Simulation summary

ordered In₀.₂Ga₀.₈Sb (Cm) by GGA-PBEsol -> average volume per atom 29.6 Å³/atom
zirconium (Fm3̄m) by MS2 -> average volume per atom 22.9 Å³/atom; vs measured: Zr (Im-3m): volume 23.72 Å³/atom (diffraction)